Computed values

According to PBEsol, β-SrGeP2O8 (+0.5% uniaxial strain along [010]) has a volume of 12.2 Å³ per atom. In experiments on unstrained SrGeP2O8 (C2/c), the volume is 12.17 Å³/atom (293 K, diffraction).
At the PET-OMAD-S (machine-learned potential) level, CuPt2W in No. 123 (-0.75% biaxial strain in the (100) plane) shows an energy relative to the unstrained cell of 1.852 meV/atom and a mean in-plane stress, positive in tension of -2.848 GPa.
At the PET-OMAD-S+D3(BJ) (machine-learned potential) level, Zn2HgMgSe4 in No. 115 shows a volume of 24.0 Å³ per atom.
According to PBEsol, fergusonite LuNbO4 in C2/c has a lowest optical phonon at the zone centre (negative if imaginary) of 110.5 cm⁻¹, a mean electronic relative permittivity of 5.077 and a long-wavelength refractive index (mean over directions) of 2.253.
At the r²SCAN level, Zr2CuAs4 in P-4m2 (-1.5% biaxial strain in the (001) plane) (remark: without LO-TO splitting) shows a top optical phonon of 233 cm⁻¹.
At the HSE06 level, delafossite CoPtO2 (+0.75% shear strain between [0001] and [11-20]) shows a density of states within about 0.2 eV of the Fermi level of 0.063 states/eV per atom, an energy relative to the unstrained cell of 0.162 meV/atom and a shear stress of 0.681 GPa.
At the PBEsol+SOC level, rubidium hexachloroplumbate in No. 225 shows an energy of formation of -1.35 eV per atom. Measurements on it find a formation enthalpy of -1293 kJ/mol (single crystal, 298 K).
According to WC, Ir2W in No. 63 (on the lattice of WNi2) has a density of states within about 0.2 eV of the Fermi level of 0.556 states/eV per atom.